Computed values

Calculations on triclinic CuWO4 (space group P-1) (on the r2SCAN structure) with PBEsol with its own U and V yield a Cu spin moment of 0.76 μ_B. As measured, it has an ordered moment of 0.67 μB (triclinic cuproscheelite, for Cu). Calculations on RbBO2 (space group R-3c) with RPBE yield an atomic volume of 19 A^3/atom. As measured, it has a volume of 16.12 Å³/atom (293 K, diffraction). With r2SCAN+D3, we obtain for TaCl3 (space group C2/m) an a-axis length of 6.153 Å, a cell parameter along the b axis of 9.830 Å, a lattice parameter c of 6.385 Å and an angle β between lattice vectors a and c of 106.51 degrees. With rev-vdW-DF2, we obtain for Ti3AlC2 (space group P63/mmc) an isotropic modulus of rigidity of 130 GPa, an isotropic modulus of elasticity E of 308 GPa, an isotropic Poisson's ratio of 0.184, an elastic modulus C11 of 362 GPa, an elastic modulus C12 of 77.7 GPa and an elastic modulus C13 of 72.5 GPa. Experiment gives it a shear modulus of 124 GPa, a Young's modulus of 297 GPa and a Poisson's ratio of 0.2.